DFT results

YMn2CP (Cmcm) / r²SCAN / heat of formation: -0.73 eV/atom
monoclinic NiCuF4 (P2_1/c) / r²SCAN / heat of formation: -2.04 eV/atom
orthorhombic YbOCl (Pmmn) / r²SCAN+rVV10 / cell volume per atom: 20.7 Å^3/atom
MgZn2AlN3 (P2/m) / r²SCAN / calculated min. direct gap: 0.97 eV
orthorhombic Cu3PS4 (Pmn2_1) / r²SCAN / cell volume per atom: 17.1 Å^3/atom; vs measured: volume 17.52 Å³/atom (diffraction)
Nd2ZnGa (Fm-3m) / r²SCAN / heat of formation: -0.50 eV/atom
BaGaSiH (P3m1), start: r²SCAN / GW (G0W0 from r²SCAN) / calculated VBM–CBM gap: 1.07 eV
tetragonal Ta2TlCsO6 (P4mm) / PBEsol / cell volume per atom: 16.7 Å^3/atom
rhombohedral AuCs2Br (R-3m) / G0W0 with spin-orbit coupling / calculated VBM–CBM gap: 5.11 eV
CrBeSi (Fdd2), no spin / r²SCAN / calculated density: 4.65 g/cc / cohesive energy (E_coh): 3.99 eV/atom / total density of states (TDOS) at EF: 0.44 per eV per atom
rhombohedral BeMnB2O6 (R-3) / r²SCAN+U / heat of formation: -2.32 eV/atom
tetragonal HgZrGeTe (P4/nmm) / r²SCAN / incompressibility: 31 GPa
hexagonal Li11N4 (P-6m2) / r²SCAN / heat of formation: -0.38 eV/atom
hexagonal Ti8HfC (P6_3/mmc) / r²SCAN / cell volume per atom: 16.7 Å^3/atom
hexagonal In9Co2Ba (P6/mmm) / r²SCAN / heat of formation: -0.20 eV/atom
4H-PbI2 (P6_3mc) / optB86b-vdW / cell volume per atom: 42.3 Å^3/atom; vs measured: volume 41.84 Å³/atom (diffraction)